r²SCAN run on IrRu3 [P-3m1], Fe replacing Ir (Fe_Ir), with 12.5% iron finished: density of electronic states g(E) within roughly 0.4 eV on either side of the Fermi level = 0.819 states/eV per atom, spin polarization near E_F = 2.29 %, total spin magnetic moment of the cell = 3.756 Bohr magnetons, largest single-site spin moment (m_max) = 3.258 Bohr magnetons
HSE06@PBE run on SbBr3 [C2/m], sheet, 1 layer finished: computed band-gap energy = 3.21 eV
PBE+D3(BJ) run on VAsBr [P3m1], sheet, 1 layer (remark: doubtful) finished: net magnetization = 0.33 Bohr magnetons per atom
RPBE run on Zr3Te2S [R32] finished: formation energy per atom = -0.99 eV per atom
DFT-LDA run on (1 1 0) Zn2PdAu surface [Fm-3m], d_slab = 6.6 Å finished: computed band-gap energy = 0.00 eV
r²SCAN run on (10-10) In6PSb5 surface [P-3m1], d_slab = 3.7 Å finished: work function Φ = 4.43 eV
DFT-LDA run on NbMoS4 [Pmma], sheet, 1 layer finished: density of electronic states g(E) within roughly 0.2 eV on either side of the Fermi level = 0.494 states/eV per atom
PBE0@PBE run on (1 1 0) tetragonal silver gallium sulfide surface, d_slab = 8.2 Å finished: computed band-gap energy = 3.41 eV; vs observed: bulk AgGaS2 (I-42d): band gap 2.7 eV (77 K, photoluminescence excitation)
GGA-PBE run on MoW2Si6 [C222], Nb replacing Mo (Nb_Mo), 1 in every 4 substituted (remark: doubtful: it includes the strain energy of another functional's geometry) finished: substitution energy E_sub = -0.37 eV
GGA-PBE run on matlockite (PbFCl) [P4/nmm], neutral F-site vacancy (V_F), cell size N_atoms = 24 finished: total spin magnetic moment of the cell = 0.999 Bohr magnetons, largest single-site spin moment (m_max) = 0.105 Bohr magnetons
PBE+D3(BJ) run on (11-20) AlGaO3 surface [R3c], d_slab = 7.3 Å finished: E_vac − E_VBM = 7.14 eV
GGA-PBE run on (1 0 0) MnNaP surface [P4/nmm], d_slab = 9.4 Å finished: work function Φ = 3.15 eV
WC run on SiGeN2O [P21], Sb substituting for Ge, 1 in 6 (remark: doubtful: it includes the strain energy of another functional's geometry) finished: substitution energy E_sub = 3.04 eV
GGA-PBE run on Ir3WO8 [Cmmm], neutral O-site vacancy (V_O) (site 3 of 3), cell size N_atoms = 24 finished: density of electronic states g(E) within roughly 0.4 eV on either side of the Fermi level = 0.457 states/eV per atom
GGA-PBE run on CrLiPBr [P3m1], Se replacing Br (Se_Br), 1 in every 9 substituted (remark: doubtful: it includes the strain energy of another functional's geometry) finished: substitution energy E_sub = 0.58 eV
GGA-PBE run on zirconium digermanide [Cmcm] finished: density of electronic states g(E) within roughly 0.2 eV on either side of the Fermi level = 0.250 states/eV per atom
GGA-PBE run on Sc3Cd [P63/mmc], (0001) surface, 10.4 Å film finished: average nearest-neighbor distance ⟨d_NN⟩ = 3.133 Å, z_max − z_min of the slab's atomic positions = 7.857 Å, shortest nearest-neighbor distance = 3.102 Å
r²SCAN run on TiPS3 [R-3], free-standing 2D crystal, 1-layer slab finished: computed band-gap energy = 0.00 eV
GGA-PBEsol run on InTe, Hg substituting for In in a sheet, 1 in 18 finished: substitution energy E_sub = 1.00 eV
optB88-vdW run on Hf2VC3 [Immm] (remark: doubtful: it includes the strain energy of another functional's geometry) finished: enthalpy of mixing ΔH_mix from the Fm-3m end members HfC and VC = 108 meV atom⁻¹
GGA-PBE run on Ga4In4AsP7 [Pm] finished: hole conductivity effective mass (directional harmonic mean) = 0.126 m_e, enthalpy of mixing ΔH_mix from the Amm2 end members InGaAs2 and InGaP2 = 1.141 meV atom⁻¹
EAM (force field) run on B33 ZrNi [Cmcm], (110) surface, 6.3 Å film finished: surface energy γ = 2.36 J/m^2
GGA-PBEsol run on NbTaYLaO8 [C2] finished: formation energy per atom = -3.26 eV per atom
revPBE run on Nb2TaN3 [P-62m] finished: computed band-gap energy = 0.00 eV